Calculated properties

At the PBEsol+DMFT level, the F(C) defect in Mo2GaC MAX phase (on 1 of 8 sublattice sites) shows a largest lasting moment of a d shell in the paramagnet of 0.158 μB and a largest instantaneous moment of a d shell of 1.755 μB.

At the r²SCAN level, a neutral Mg vacancy in MgScAu2 (Fm-3m) (64-atom cell, from the pure elements) (remark: doubtful) shows a formation energy of 1.92 eV.

At the PBEsol level, the neutral Va(In) defect (site 1 of 4) in In2GaP2As (Pm, monoclinic) (supercell size: 24 atoms) (remark: doubtful) shows a net spin moment of the cell of 0.220 μB and a largest spin moment on one atom of 0.071 μB.

According to HSE06, Cs4AgI3 (Cmmm, orthorhombic) has a calculated widest gap near the Fermi level of 2.584 eV and a calculated gap between filled and empty levels of 2.584 eV.

According to MACE-MPA-0 (machine-learned potential), HfZr2N (Cmc21, orthorhombic) has a shear modulus (Hill average) of 56.53 GPa, a Young's modulus (Hill average) of 149.2 GPa, a Poisson's ratio (Hill average) of 0.319, a longitudinal speed of sound in a polycrystal of 4.955 km/s, a transverse speed of sound in a polycrystal of 2.553 km/s and an elastic Debye temperature of 325.1 K.

According to r²SCAN, LaScPd2Ga2(10-10) surface (P-3m1, trigonal) (15.4 Å thick) has a work function of 4.25 eV.

According to r²SCAN, Cr3FeCo4 (Fmm2, orthorhombic) (remark: doubtful: it includes the strain energy of another functional's geometry) has a formation energy of 0.35 eV/atom.

According to PET-MAD-S 1.6 (machine-learned potential), a neutral Cd vacancy (site 4 of 4) in Cd4Hg2S3Se3 (Pmm2) (24-atom cell, from the pure elements) has a formation energy of 3.89 eV.

According to PBEsol, Hf6AgSb2 (P-62m) (remark: without LO-TO splitting) has a highest zone-center phonon frequency of 199 cm-1.

At the HSEsol level, Ti2Ni2Al (P4/mbm, tetragonal) shows a calculated band gap of 0.00 eV.

At the r²SCAN level, the (100) surface of InGa3Al2P6 (C2) (5.9 Å film) shows an ionization energy of 5.78 eV.

At the PBEsol level, YCuZn (P-62m, hexagonal) (remark: without LO-TO splitting) shows a highest zone-center phonon frequency of 194 cm-1.

According to r²SCAN, AlIn2Ga3PAs5 (R3, rhombohedral) has a formation energy of -0.43 eV/atom.

According to SG4, the (100) surface of LaNb2Al4 (I4/mmm) (10.5 Å film) (remark: doubtful: it includes the strain energy of another functional's geometry) has a surface energy of 1.80 J/m2.

According to rVV10, the Cd(Ta) defect (site 1 of 2) in 4Hc-TaSe2 (on 1 of 12 sublattice sites) has a density of states within about 0.4 eV of the Fermi level of 0.632 states/eV per atom.

At the HSE06 level, Cr (Im-3m, cubic) shows a calculated band gap of 0.00 eV. Measurements on Cr (Im-3m) find a band gap of 0 eV (a metal, no gap).

At the HSE06 level, Si substituting for As (site 4 of 4) in Al2PAs (P1) (1 in 8) (remark: doubtful: it includes the strain energy of another functional's geometry) shows a substitution energy of 2.56 eV.

At the HSE06 level, Ca2Ti3O8 (C2/m) shows a lattice constant a of 11.14 Å, a lattice constant b of 6.056 Å, a lattice constant c of 5.040 Å, a density of 3.667 g/cm³, a mean distance to the nearest neighbour of 1.977 Å and a β of the conventional cell of 110.5 °.

According to PBEsol+DMFT, the neutral Va(V) defect (site 2 of 2) in ordered V2Ge0.5Si0.5N (P-6m2, hexagonal) (supercell size: 32 atoms) has a largest lasting moment of a d shell in the paramagnet of 0.259 μB and a largest instantaneous moment of a d shell of 1.844 μB.

At the HSE06 level, Th2NBiO (I-4m2, tetragonal) shows a calculated band gap of 0.87 eV.

According to r²SCAN, the Zn(Al) defect (next to 6 Al and 8 Cu) in CoCu3Al4 (P4/mmm, tetragonal) (on 1 of 16 sublattice sites) has a density of states within about 0.4 eV of the Fermi level of 0.214 states/eV per atom, a spin polarisation near the Fermi level of -0.92 %, a net spin moment of the cell of 2.585 μB and a largest spin moment on one atom of 0.830 μB.

According to r²SCAN, the Fe(Mn) defect in Cd2MnHgTe4 (Pmm2, orthorhombic) (on 1 of 4 sublattice sites) has a lattice constant a of 4.598 Å, a lattice constant b of 9.177 Å, a lattice constant c of 6.463 Å, a mean distance from the doped site to its 4 nearest neighbours of 2.664 Å and a change in volume per atom of -0.641 %.

According to PBEsol, PdNi3 (P4/mmm, tetragonal) has a net magnetic moment of 0.53 μB/atom. As measured, Ni0.75Pd0.25 (alloy, Fm-3m) has a saturation moment per atom of 0.59 μB.

At the HSE06 level, the (11-20) surface of BaSrSbI (R3m) (4.9 Å film) shows an electron affinity of 2.07 eV.